* ordered Ga2P0.5Sb0.5Bi [I-42m, #121], +1.5% [001] uniaxial strain: PET-MAD-S 1.6 (machine-learned potential) energy relative to the unstrained cell 1.109 meV/atom, uniaxial stress, positive in tension 0.816 GPa
* SnTi2Sr3O9 [P-3m1, #164]: PBE (remark: doubtful) hole mass (harmonic mean over directions) 1.137 m_e
* ordered Sc2FeIn0.5Al0.5 [Pmmm, #47]: PET-OMat-S (machine-learned potential) formation energy -0.3 eV/atom
* ordered Zr0.5Ti0.5O2 [P-3m1, #164]: HSE03 calculated smallest direct gap 4.786 eV [experiment: Zr0.5Ti0.5O2 (alloy, Pbcn): band gap 3.65 eV (diffuse reflectance at room temperature)]
* Mg2PBr [R3m, #160]: PBE+D3(BJ) formation energy -0.8 eV/atom
* Al4Ga2As3Sb3 [Cm, #8], [100], [010] shear strain component = +4.5%: PBE0@PBE calculated smallest direct gap 1.532 eV
* A15 PtNb3, under biaxial strain of +1% in the (001) plane: r²SCAN density of states within about 0.2 eV of the Fermi level 1.212 states/eV per atom, energy relative to the unstrained cell 4.446 meV/atom, mean in-plane stress, positive in tension 4.350 GPa
* Ni6HfGe3Si3 [P-6m2, #187], under biaxial strain of -0.75% in the (0001) plane: PBEsol density of states within about 0.4 eV of the Fermi level 0.562 states/eV per atom, energy relative to the unstrained cell 1.785 meV/atom, mean in-plane stress, positive in tension -2.664 GPa